At the r²SCAN level, B2 IrAl in Pm-3m (at 8 GPa) shows a phonon-limited resistivity at 300 K of 3.0 μΩ cm. When unstrained PtCu3 (ordered L1_2, Pm-3m) is measured, the resistivity is 2.7 μΩ cm (298 K, phonon part only, residual resistivity subtracted). According to GGA-PBEsol, Cu3Au-type PtCu3 (+1.5% biaxial strain in the (111) plane) has a phonon-limited resistivity at 300 K of 3.3 μΩ cm. Measurements on unstrained ScB2 (P6/mmm) find a resistivity of 55 μΩ cm (293 K, approximate, read from a figure). According to r²SCAN, AlB2-type ScB2 in P6/mmm (+3% shear strain between [11-20] and [0001]) has a phonon-limited resistivity at 300 K of 8.9 μΩ cm. As measured, unstrained WC (P-6m2) has a resistivity of 19.2 μΩ cm (printed as conductivity). According to GGA-PBEsol, alpha-WC (+1% biaxial strain in the (0001) plane) has a phonon-limited resistivity at 300 K of 11.9 μΩ cm. When TaB2 (P6/mmm) is measured, the resistivity is 14 μΩ cm (295 K, handbook value). According to GGA-PBEsol, AlB2-type TaB2 in P6/mmm has a phonon-limited resistivity at 300 K of 9.5 μΩ cm. According to GGA-PBEsol, LaRu2Si2 in I4/mmm has a phonon-limited resistivity at 300 K of 15.4 μΩ cm. According to GGA-PBEsol, Zr2RuC in P63/mmc has a phonon-limited resistivity at 300 K of 63.4 μΩ cm. At the r²SCAN level, hexagonal Ag2O in P-3m1 (remark: doubtful) shows a phonon-limited resistivity at 300 K of 37.1 μΩ cm.